First-principles data

When CuCNSe in R3m is calculated with revTPSS (remark: doubtful: it includes the strain energy of another functional's geometry), the formation energy from the elements is 0.3 eV/atom. We ran r²SCAN on ordered NbMo2.5W2.5 in P2/c (2 + 2 superlattice) and found that its formation energy from the elements is -0.1 eV/atom. When ordered In0.5Ga0.5As0.25P0.25Sb0.5 in P2 (1 + 1 superlattice) is calculated with LDA, the formation energy from the elements is -0.1 eV/atom. In experiments on Nb6.5Ni6.5 (alloy, R-3m), the formation enthalpy is -293.8 kJ/mol, or -0.2342 eV/atom (calorimetry). We ran vdW-DF-cx on NbNi in Pmma (remark: doubtful: it includes the strain energy of another functional's geometry) and found that its formation energy from the elements is -0.2 eV/atom. We ran MS2 on Hf2Fe3As2 in R3m (remark: doubtful: it includes the strain energy of another functional's geometry) and found that its formation energy from the elements is -0.4 eV/atom. When Ta2NiRh in P2/m (2 + 2 superlattice) is calculated with HSE, the formation energy from the elements is -0.3 eV/atom. We ran r²SCAN on MoAs2 in Cmc2_1 and found that its formation energy from the elements is -0.2 eV/atom. When TaFe2Pt in P4/mmm is calculated with GGA-PBEsol, the formation energy from the elements is -0.4 eV/atom. When ordered IrCoSi0.5Ge0.5 in P4mm (1 + 1 superlattice) is calculated with PET-OMat-S (machine-learned potential), the formation energy from the elements is -0.2 eV/atom. We ran rev-vdW-DF2 on TiCl2I2 in Cmmm and found that its formation energy from the elements is -1.4 eV/atom. When Zr6PtPd in Pm-3 is calculated with r²SCAN, the formation energy from the elements is -0.5 eV/atom. When VCrB2 in C2/m (2 + 2 superlattice) is calculated with PET-OMat-S (machine-learned potential), the formation energy from the elements is -0.7 eV/atom. Experimentally, Mg2C3 (Pnnm) has a formation enthalpy of 79.5 kJ/mol (298 K). When Mg2C3 in C2/m is calculated with r²SCAN, the formation energy from the elements is 0.0 eV/atom. When BaAg2As2 in I4/mmm is calculated with TM (remark: doubtful: it includes the strain energy of another functional's geometry), the formation energy from the elements is -0.5 eV/atom. When Cr2Rh in Fd-3m is calculated with SCAN (remark: doubtful: it includes the strain energy of another functional's geometry), the formation energy from the elements is 0.1 eV/atom. When a 2D sheet of LuOBr is calculated with rVV10, the formation energy from the elements is -3.1 eV/atom.